DFT results

ordered PbTe0.75Se0.25 [Pm-3m, #221] was studied in DFT-PBEsol, where its density equals 8.313 g/cm³, its mean distance to the nearest neighbour equals 3.182 Å, its lattice constant a equals 6.364 Å, its mean distance from Se to its 6 nearest neighbours equals 3.182 Å and its mean distance from Te to its 6 nearest neighbours equals 3.182 Å.
Within DFT-PBEsol, HfSe2 [P21/c] is found to have a density of 8.360 g/cm³, a mean distance to the nearest neighbour of 2.642 Å, a lattice constant a of 6.234 Å, a lattice constant b of 6.641 Å, a lattice constant c of 6.520 Å and a β of the conventional cell of 97.99 °. Experiment gives HfSe2 (P-3m1) a density of 7.46 g/cm³.
rock-salt LaS [Fm-3m] (-2% biaxial strain in the (001) plane) was studied in DFT-PBEsol, where its density equals 6.017 g/cm³, its mean distance to the nearest neighbour equals 2.845 Å, its shortest distance from S to its first shell of neighbours equals 2.845 Å, its longest distance from S to its first shell of neighbours equals 2.915 Å and its strain normal to the (001) plane equals 0.413 %. In experiments on unstrained LaS (Fm-3m), the density is 5.61 g/cm³ (x-ray).
Within DFT-r2SCAN, Sr2ZnP2 [I4/mmm, #139] is found to have a density of 3.384 g/cm³, a mean distance to the nearest neighbour of 2.530 Å, a lattice constant a of 4.413 Å, a lattice constant c of 15.25 Å and a mean distance from the P site to its first shell of neighbours of 2.187 Å.
Within DFT-PBEsol, ordered Ta0.25Nb0.75 [P4/mmm, #123] is found to have a density of 10.87 g/cm³, a mean distance to the nearest neighbour of 2.833 Å, a lattice constant a of 3.271 Å, a lattice constant c of 6.562 Å and a mean distance from the Nb site to its first shell of neighbours of 2.981 Å.
Within DFT-PBEsol, Nb3Sb [Pm-3n] is found to have a density of 9.260 g/cm³, a mean distance to the nearest neighbour of 2.696 Å, a lattice constant a of 5.237 Å and a mean distance from the Sb site to its 12 nearest neighbours of 2.928 Å. In experiments on it, the density is 9.126 g/cm³ (β-W) and a = 5.264 Å (β-W).
Within DFT-r2SCAN, NbRu2 [I4/mmm, #139] is found to have a density of 10.79 g/cm³, a mean distance to the nearest neighbour of 2.626 Å, a lattice constant a of 2.748 Å, a lattice constant c of 12.03 Å and a mean distance from the Nb site to its 12 nearest neighbours of 2.857 Å.
Within DFT-PBEsol, Cu2AlInTe4 [I-4, #82] is found to have a density of 5.730 g/cm³, a mean distance to the nearest neighbour of 2.595 Å, a lattice constant a of 6.092 Å, a lattice constant c of 12.17 Å, a mean distance from In to its 4 nearest neighbours of 2.803 Å and a mean distance from Al to its 4 nearest neighbours of 2.648 Å.
Within DFT-PBEsol, LaBi2O4Cl [P4/mmm, #123] is found to have a density of 7.826 g/cm³, a mean distance to the nearest neighbour of 2.415 Å, a lattice constant a of 3.934 Å, a lattice constant c of 8.997 Å and a mean distance from the La site to its 8 nearest neighbours of 2.475 Å. Experimentally, it has a = 3.955, c = 9.127 Å (X-ray and neutron powder diffraction).
TiNb [Pm-3m, #221] was studied in DFT-PBEsol, where its density equals 6.973 g/cm³, its mean distance to the nearest neighbour equals 2.792 Å, its lattice constant a equals 3.224 Å and its mean distance from the Nb site to its 8 nearest neighbours equals 2.792 Å.
WHfSi [I4mm, #107] was studied in DFT-r2SCAN, where its density equals 12.96 g/cm³, its mean distance to the nearest neighbour equals 2.692 Å, its lattice constant a equals 3.332 Å, its lattice constant c equals 9.011 Å and its mean distance from the Hf site to its 10 nearest neighbours equals 2.878 Å.
TiPdSi [F-43m] was studied in DFT-PBEsol, where its density equals 6.175 g/cm³, its mean distance to the nearest neighbour equals 2.516 Å, its lattice constant a equals 5.810 Å and its mean distance from the Ti site to its 4 nearest neighbours equals 2.516 Å.
fcc lithium was studied in DFT-PBEsol, where its density equals 0.570 g/cm³, its mean distance to the nearest neighbour equals 3.058 Å, its lattice constant a equals 4.324 Å and its mean distance from the Li site to its 12 nearest neighbours equals 3.058 Å. When Li (Fm-3m) is measured, the density is 0.5445 g/cm³ (ccp, 78 K) and a = 4.388 Å (γ, cF4, cold worked below 72 K).
Within DFT-PBEsol, In [I4/mmm] is found to have a density of 7.457 g/cm³. Experiment gives it a density of 7.31 g/cm³ (distorted ccp).
Within DFT-PBEsol, AgAl3 [Cmmm, #65] is found to have a density of 4.813 g/cm³, a mean distance to the nearest neighbour of 2.827 Å, a lattice constant a of 5.653 Å, a lattice constant b of 8.059 Å, a lattice constant c of 2.860 Å and a mean distance from the Ag site to its 12 nearest neighbours of 2.845 Å.
Hf2CO [R-3m] was studied in DFT-PBEsol, where its density equals 13.35 g/cm³, its mean distance to the nearest neighbour equals 2.258 Å, its lattice constant a equals 3.230 Å, its lattice constant c equals 15.90 Å and its mean distance from the O site to its 6 nearest neighbours equals 2.352 Å.
Within DFT-PBEsol, zinc selenide (ZnSe) (under biaxial strain of +2% in the (001) plane) is found to have a density of 5.293 g/cm³, a mean distance to the nearest neighbour of 2.451 Å, a shortest distance from Zn to its first shell of neighbours of 2.451 Å, a longest distance from Zn to its first shell of neighbours of 2.451 Å and a strain normal to the (001) plane of -2.439 %. Measurements on unstrained ZnSe (F-43m) find a density of 5.27 g/cm³ (Irtran 4).
Within DFT-PBEsol, 3C-silicon carbide (+1% [110] uniaxial strain) is found to have a density of 3.200 g/cm³, a mean distance to the nearest neighbour of 1.887 Å, a shortest distance from C to its first shell of neighbours of 1.887 Å, a longest distance from C to its first shell of neighbours of 1.894 Å and a mean transverse strain of -0.158 %. Experiment gives unstrained SiC (3C, F-43m) a density of 3.21 g/cm³.
rock-salt cesium fluoride (under biaxial strain of -2% in the (001) plane) was studied in DFT-r2SCAN, where its density equals 4.780 g/cm³, its mean distance to the nearest neighbour equals 2.947 Å, its shortest distance from F to its first shell of neighbours equals 2.947 Å, its longest distance from F to its first shell of neighbours equals 3.039 Å and its strain normal to the (001) plane equals 1.048 %. In experiments on unstrained CsF (Fm-3m), the density is 4.64 g/cm³ (single crystal).
zinc-blende BeSe [F-43m] (-2.25% biaxial strain in the (001) plane) was studied in DFT-PBEsol, where its density equals 4.466 g/cm³, its mean distance to the nearest neighbour equals 2.199 Å, its shortest distance from Se to its first shell of neighbours equals 2.199 Å, its longest distance from Se to its first shell of neighbours equals 2.199 Å and its strain normal to the (001) plane equals 1.816 %. Experiment gives unstrained BeSe (sphalerite, F-43m) a density of 4.315 g/cm³.
CaNi2Si2 [I4/mmm, #139] was studied in DFT-PBEsol, where its density equals 4.768 g/cm³, its mean distance to the nearest neighbour equals 2.435 Å, its lattice constant a equals 3.937 Å, its lattice constant c equals 9.604 Å and its mean distance from the Ca site to its 18 nearest neighbours equals 3.130 Å. When it is measured, a = 3.987, c = 9.672 Å (diffraction).
Within DFT-PBEsol, NaCl-type barium sulfide is found to have a density of 4.410 g/cm³, a mean distance to the nearest neighbour of 3.171 Å, a lattice constant a of 6.343 Å and a mean distance from the Ba site to its 6 nearest neighbours of 3.171 Å. Measurements on it find a density of 4.25 g/cm³ (cubic, 298 K) and a = 6.37 Å (rocksalt, 298 K).
Within DFT-r2SCAN, Na2HgI4 [P-42m, #111] is found to have a density of 4.101 g/cm³, a mean distance to the nearest neighbour of 2.920 Å, a lattice constant a of 7.712 Å, a lattice constant c of 5.135 Å and a mean distance from the Na site to its 4 nearest neighbours of 3.080 Å.
palladium (Pd) (under biaxial strain of +0.75% in the (001) plane) was studied in DFT-PBEsol, where its density equals 12.11 g/cm³, its mean distance to the nearest neighbour equals 2.735 Å, its shortest distance from Pd to its first shell of neighbours equals 2.735 Å, its longest distance from Pd to its first shell of neighbours equals 2.761 Å and its strain normal to the (001) plane equals -1.165 %. In experiments on unstrained Pd (fcc, Fm-3m), the density is 11.99 g/cm³ (293 K).
Within DFT-PBEsol, LiI [Fm-3m] (-1% uniaxial strain along [001]) is found to have a density of 4.351 g/cm³, a mean distance to the nearest neighbour of 2.921 Å, a shortest distance from I to its first shell of neighbours of 2.921 Å, a longest distance from I to its first shell of neighbours of 2.957 Å and a mean transverse strain of 0.233 %. When unstrained LiI (NaCl structure, Fm-3m) is measured, the density is 4.061 g/cm³ (298 K, X-ray density, X-ray diffraction).
TaC2 [P6/mmm, #191] was studied in DFT-PBEsol, where its density equals 12.71 g/cm³, its mean distance to the nearest neighbour equals 2.024 Å, its lattice constant a equals 3.190 Å, its lattice constant c equals 3.037 Å and its mean distance from the C site to its 3 nearest neighbours equals 1.842 Å.
AlGa2N2P [I-4m2, #119] was studied in DFT-r2SCAN, where its density equals 4.610 g/cm³, its mean distance to the nearest neighbour equals 2.019 Å, its lattice constant a equals 3.411 Å, its lattice constant c equals 13.96 Å and its mean distance from the Ga site to its 4 nearest neighbours equals 2.142 Å.
GaBAs2 [I-42d, #122] was studied in DFT-PBEsol, where its density equals 5.432 g/cm³, its mean distance to the nearest neighbour equals 2.183 Å, its lattice constant a equals 5.262 Å, its lattice constant c equals 10.18 Å and its mean distance from the B site to its 4 nearest neighbours equals 2.102 Å.
ordered AlSb0.5As0.5 [P-4m2, #115] was studied in DFT-PBEsol, where its density equals 4.002 g/cm³, its mean distance to the nearest neighbour equals 2.534 Å, its mean distance from As to its 4 nearest neighbours equals 2.501 Å and its mean distance from Sb to its 4 nearest neighbours equals 2.633 Å.
Within DFT-PBEsol, CsLaS2 [R-3m, #166] is found to have a density of 4.418 g/cm³, a mean distance to the nearest neighbour of 3.043 Å, a lattice constant a of 4.287 Å, a lattice constant c of 23.80 Å and a mean distance from the Cs site to its 6 nearest neighbours of 3.497 Å. Experimentally, CsLaS2 (R-3m) has a = 4.306, c = 24.08 Å (α-NaFeO2 type, X-ray diffraction).
Within DFT-PBEsol, NbMo [P21/m, #11] is found to have a density of 9.624 g/cm³, a mean distance to the nearest neighbour of 2.727 Å, a lattice constant a of 2.795 Å, a lattice constant b of 4.502 Å, a lattice constant c of 5.266 Å and a β of the conventional cell of 100.4 °.
CuRhAl2 [P4/mmm, #123] was studied in DFT-PBEsol, where its density equals 7.006 g/cm³, its mean distance to the nearest neighbour equals 2.570 Å, its lattice constant a equals 4.206 Å, its lattice constant c equals 2.954 Å and its mean distance from the Cu site to its 8 nearest neighbours equals 2.570 Å.